carbon dioxide (CO2) (#136) / PBEsol+D3 / volume 14 Å³/atom [measured: CO2 (Pa-3): volume = 14.82 Å³/atom (150 K, diffraction)]
strontium oxide (SrO) (#194), initial space group P63/mmc / WC / volume 20 Å³/atom [measured: SrO (Fm-3m): volume = 17.19 Å³/atom (298 K, diffraction)]